DFT results

1. HfAgZn in I4mm: HSE03 calculated band gap 0.00 eV
2. NaPrS2 in Fddd: HSE06 largest on-site spin moment 1.903 Bohr magnetons
3. Au6CuAl2(001) surface in Fmmm, 12.4 Å film: PBEsol surface formation energy 1.18 J/m2
4. Mo4InGeC2 in P-6m2, (11-20) surface, 7.8 Å film: HISS calculated band gap 0.00 eV
5. orthorhombic perovskite zinc metagermanate(100) surface, 7.6 Å film: PBEsol ionisation energy 6.72 eV
6. CdHg2S3(100) surface in Imm2, 8.3 Å film: r²SCAN conduction band minimum below the vacuum level 4.65 eV
7. Mg2ZnO3 in Cmmm: HSE06 calculated band gap 4.07 eV
8. tin(IV) oxide, Sn-site In (InSn) in a sheet, 1 in 12: LDA (remark: doubtful: it includes the strain energy of another functional's geometry) substitution energy 2.64 eV
9. Fe4Pt in I4/m: HISS magnetization M 2.45 μ_B/atom
10. scandium monoselenide in P63/mmc: LDA volume 19.4 A^3/atom; vs observed: ScSe (Fm-3m): volume 20.09 Å³/atom (diffraction)
11. anti-CdI2-type dititanium monoxide, Ti-site Gd (GdTi), 1 in 18: PBEsol+SOC DOS within ~0.4 eV of E_F 0.531 states/eV per atom, net spin magnetisation per cell 6.964 Bohr magnetons, largest on-site spin moment 6.737 Bohr magnetons, largest orbital moment magnitude on any atom 0.029 Bohr magnetons
12. TaRu3Al2 in P4/mmm: HSE06 calculated band gap 0.00 eV
13. TiSi in Cmmm, (010) surface, 8.3 Å film: r2SCAN+rVV10 electron work function 3.61 eV
14. CrAlF6(11-20) surface in R-3, 12.4 Å film: HSE06 largest on-site spin moment 2.577 Bohr magnetons
15. Cs2AuBr7 in I4/mmm, neutral interstitial Au (Au_i), 30-atom cell, from the pure elements: r2SCAN+rVV10 (remark: doubtful: the cell, or its vacuum, may be too small for this result) formation energy E_f 1.35 eV
16. Ag5F4Br(100) surface in I4/m, 7.8 Å film: PBEsol (remark: doubtful: the cells may differ in a second way, such as a distortion that only some of them made, so their differences needn't come from the stated change) surface formation energy 0.26 J/m2